First-principles data

At the DFT (LDA) level, SnSi2O6 (C2) (at 16 GPa) (remark: doubtful) shows a hole mass (harmonic mean over directions) of 1.633 m_e. At the DFT-PBEsol level, Zn3HgS3Se (Pm) shows a formation energy of -0.59 eV/atom. According to WC, wurtzite magnesium telluride (biaxially strained by -1% in the (11-20) plane) has a calculated smallest direct gap of 2.373 eV. Measurements on unstrained MgTe (β, wurtzite, P63mc) find a band gap of 3.49 eV (direct). According to GFN1-xTB (tight binding), WMoS2Se2 (P3m1) (-3.6% biaxial strain in the (0001) plane) (remark: doubtful: it relaxed to a cell whose proportions differ from the given one's by over 8%) has a volume of 17.0 Å³/atom. According to DFT (LDA), wurtzite zinc monosulfide (P6_3mc) has a formation energy of -0.94 eV/atom. When ZnS (zinc blende, F-43m) is measured, the formation enthalpy is -49.2 kcal/mol (298 K). At the rVV10 level, α-BeCl2 (Ibam) (remark: without LO-TO splitting) shows a highest zone-center phonon frequency of 665 cm-1. According to PET-MAD-S 1.6+D3(BJ) (machine-learned potential), Bi3SbTe6 (R3m) has a volume of 34.4 Å³/atom. At the DFT-PBEsol level, ZnPt3 (Pm-3m) (using the Pt3Sn cell parameters) shows a calculated band gap of 0.00 eV. According to DFT (LDA), Cu2Cl3 (R-3c) has a volume of 16.9 Å³/atom. According to MACE-MPA-0 (machine-learned potential), barium metatitanate (Amm2) (+1.5% strain applied along the [100] axis) has an energy relative to the unstrained cell of 1.534 meV/atom and a uniaxial stress, positive in tension of 2.443 GPa. At the AM05 level, BeNaAs (F-43m) shows a formation energy of -0.03 eV/atom. According to optB86b-vdW, Sn2Au3Ni3 (R-3m) (biaxially strained by +1.5% in the (11-20) plane) has a calculated band gap of 0.00 eV. At the DFT-PBEsol level, monoclinic GaInO3 (biaxially strained by -3% in the (001) plane) shows a volume of 11.9 Å³/atom. Experimentally, unstrained GaInO3 (P63/mmc) has a volume of 11.42 Å³/atom (diffraction). At the DFT-PBE level, ordered PbTi0.5Hf0.5O3 (Pmm2) shows a density of 8.691 g/cm³, a mean distance to the nearest neighbour of 2.048 Å, a lattice constant a of 4.049 Å, a lattice constant b of 7.998 Å, a lattice constant c of 4.347 Å and a mean distance from the Hf site to its 6 nearest neighbours of 2.113 Å. At the DFT-PBEsol level, CuPt2Fe (Pmmm) shows a longest distance from Fe to its first shell of neighbours of 2.747 Å. According to DFT-PBEsol, Ba2CdTeS6 (I4/m) (at 3 GPa) has a density of states within about 0.2 eV of the Fermi level of 0.196 states/eV per atom. According to PBE+D3(BJ), Ta2WMoSe8 (P3m1) (-3% biaxial strain in the (0001) plane) has a density of states within about 0.4 eV of the Fermi level of 0.392 states/eV per atom, an energy relative to the unstrained cell of 26.72 meV/atom and a mean in-plane stress, positive in tension of -7.147 GPa. At the DFT-r2SCAN level, vanadium(IV) oxide (I4_1/amd) shows a density of states within about 0.4 eV of the Fermi level of 0.559 states/eV per atom, a spin polarisation near the Fermi level of 99.97 % and a largest spin moment on one atom of 1.144 μB. At the DFT (LDA) level, ordered Mg0.5Zn0.5Se (P6_3mc) (biaxially strained by +3.6% in the (0001) plane) (remark: doubtful) shows an energy relative to the unstrained cell of 18.25 meV/atom. According to PET-OMat-S (machine-learned potential), a 2D sheet of PtZrS2Se2 (remark: without LO-TO splitting) has a highest zone-center phonon frequency of 358 cm-1. According to DFT-PBE, GeSi2O6 (C2) has a lattice constant a of 8.807 Å, a lattice constant b of 5.005 Å, a lattice constant c of 5.575 Å, a density of 3.038 g/cm³, a mean distance to the nearest neighbour of 1.645 Å and a β of the conventional cell of 90.69 °. At the DFT-PBE level, ordered Na0.5Li0.5Ta0.5Nb0.5O3 (R3) (+2.4% strain applied along the [0001] axis) shows a mean transverse strain of -0.072 %. At the revPBE level, Pt2Ge (P6_3/mmc) (under an applied pressure of 3 GPa) shows a density of states within about 0.2 eV of the Fermi level of 0.554 states/eV per atom. At the DFT-PBE level, NiRuHf2 (I4/mmm) (remark: doubtful) shows an energy relative to the P4/mmm order of 27.23 meV/atom.